Calculated properties

| crystal | space group | case | method | theoretical band gap [eV] | measured |
|---|---|---|---|---|---|
| YSc₃In₂N₆ | P3m1, #156 | +1.5% biaxial strain in the (10-10) plane | LDA | 0.34 | - |
| CrCu₄In | F-43m, #216 | - | PBEsol+DMFT | 0.00 | - |
| CaAl₂Si₂O₈ | P-3, #147 | - | LDA | 4.96 | - |
| In4Ga2P3As3 | Pmm2 | on the lattice of In4Ga2P3Sb3 | HSE06 | 0.24 | - |
| Zn₄SSe₃ | Cm, #8 | -1% biaxial strain in the (001) plane | HSE06 | 2.58 | - |
| Ag3SbTe4 | C2/m | - | HSE12 | 0.00 | - |
| Nb3PtN | Pmmm | - | PBEsol | 0.00 | - |
| ZnGaAsS | R3m, #160 | - | r²SCAN | 1.48 | - |
| Ca₈CoPt | Fm-3m, #225 | - | HSE06 | 0.00 | - |
| SrCaCdGa | F-43m | - | HSEsol | 0.00 | - |
| YAu₂Ge₂ | I4/mmm, #139 | at 9 GPa | HSE06 | 0.00 | - |
| HgTe | F-43m, #216 | - | HISS | 0.24 | band gap 0.0 eV (zincblende, 298 K, zero-gap, direct) |
| Nb₃Mo₃Al₂ | R32, #155 | - | mBEEF | 0.00 | - |
| HfVTi₂N₄ | Cmmm, #65 | - | HISS | 0.00 | - |
| W₂ReS₅Te | Cm, #8 | - | rVV10 | 0.00 | - |
| AgLi2PS4 | I-42m | +6.75% shear strain between [100] and [001] | r²SCAN | 2.46 | - |
| FeMn | Pm-3m, #221 | - | HSE06 | 0.00 | - |
| AsSb₃STe₅ | R3m, #160 | - | HSE06 | 0.62 | - |
| LaSi₃Ge₂ | Imm2, #44 | - | HSE06 | 0.00 | - |
| BaMgZn | P4/nmm, #129 | on the lattice of BaMgAu | HSEsol | 0.00 | - |
| CaBi₂SnO₆ | R3, #146 | -0.5% uniaxial strain along [11-20] | AM05 | 3.08 | - |
| MgHgS₂ | P3m1, #156 | - | WC | 0.70 | - |
| MgCd₂S₃ | I-4m2, #119 | +0.5% uniaxial strain along [001] | TASK | 3.30 | - |
| LaHf₃ | P-6m2, #187 | - | HSE06 | 0.00 | - |
| In₅PBi₂Sb₂ | R3m, #160 | - | r²SCAN+rVV10+SOC | 0.00 | - |
| Sr₄PbTe₅ | I4/mmm, #139 | - | r²SCAN+SOC | 1.00 | - |
| AlBAsSb | Pmm2, #25 | +4.5% uniaxial strain along [001] | PBEsol | 0.00 | - |
| Sc₄AlGa₃ | Cm, #8 | at 5 GPa | LDA | 0.00 | - |
| Zn₂CdTeO₆ | R3, #146 | - | LDA | 1.02 | - |
| NiCu₃ | I4/mmm, #139 | - | HSE06 | 0.00 | Cu0.75Ni0.25 (alloy, Fm-3m): band gap 0 eV (metallic, no gap) |
| Sn₂Si₃Ge₅ | R3m, #160 | - | HISS+SOC | 0.40 | - |
| γ-TaNO | - | -2.4% biaxial strain in the (100) plane | HSE06 | 3.42 | unstrained TaNO (C2/m): band gap 2.03 eV (powder, optical) |